Simulation summary

When WO$_{3}$ [P2$_{1}$/c, No. 14] (sheared by +2.4% between the [001] and [010] axes) is calculated with r²SCAN (remark: without LO-TO splitting), the maximum zone-center phonon frequency (no LO-TO splitting) is 1071 cm^-1. We ran GGA-PBEsol on PtSb$_{2}$ [Fm$\bar{3}$m, No. 225] (remark: without LO-TO splitting) and found that its maximum zone-center phonon frequency (no LO-TO splitting) is 138 cm^-1. As measured, PtSb2 (Pa-3) has a highest zone-centre phonon of 202 cm⁻¹ (single crystal, 295 K, far-infrared reflectivity). When CaPtSi$_{2}$ [P6$_{3}$/mmc, No. 194] is calculated with MACE-MPA-0 (machine-learned potential) (remark: without LO-TO splitting), the maximum zone-center phonon frequency (no LO-TO splitting) is 300 cm^-1. We ran HSE on HfVSi$_{2}$O$_{7}$ [C2, No. 5] (4.5 GPa) (remark: without LO-TO splitting) and found that its maximum zone-center phonon frequency (no LO-TO splitting) is 1216 cm^-1. We ran r²SCAN on Be$_{2}$Zn$_{2}$TeSe$_{3}$ [Pm, No. 6] (biaxial ε$_{∥}$ = +1%, (100) plane) (remark: without LO-TO splitting) and found that its maximum zone-center phonon frequency (no LO-TO splitting) is 486 cm^-1. We ran GGA-PBEsol on Ba$_{6}$GeO$_{8}$ [Fm$\bar{3}$m, No. 225] (remark: without LO-TO splitting) and found that its maximum zone-center phonon frequency (no LO-TO splitting) is 451 cm^-1. We ran GGA-PBEsol on Sc$_{2}$Ag$_{3}$ [I4/mmm, No. 139] (remark: without LO-TO splitting) and found that its maximum zone-center phonon frequency (no LO-TO splitting) is 229 cm^-1. We ran SevenNet-0 (machine-learned potential) on SrSbPO$_{6}$ [P312, No. 149] (remark: without LO-TO splitting) and found that its maximum zone-center phonon frequency (no LO-TO splitting) is 742 cm^-1. We ran MEAM (force field) on fluorite-type PtAl$_{2}$ (uniaxial strain ∥ [001]: -3.6%) (remark: without LO-TO splitting) and found that its maximum zone-center phonon frequency (no LO-TO splitting) is 401 cm^-1. When PbSi$_{5}$C$_{6}$ [C222, No. 21] is calculated with GGA-PBEsol (remark: without LO-TO splitting), the maximum zone-center phonon frequency (no LO-TO splitting) is 822 cm^-1. When AgGaCl$_{3}$Br [P1, No. 1] is calculated with HSE (remark: without LO-TO splitting), the maximum zone-center phonon frequency (no LO-TO splitting) is 361 cm^-1. When AgGa$_{3}$As$_{2}$Se$_{2}$ [P$\bar{4}$m2, No. 115] (biaxial ε$_{∥}$ = +2.4%, (110) plane) is calculated with DFT-LDA (remark: without LO-TO splitting), the maximum zone-center phonon frequency (no LO-TO splitting) is 277 cm^-1.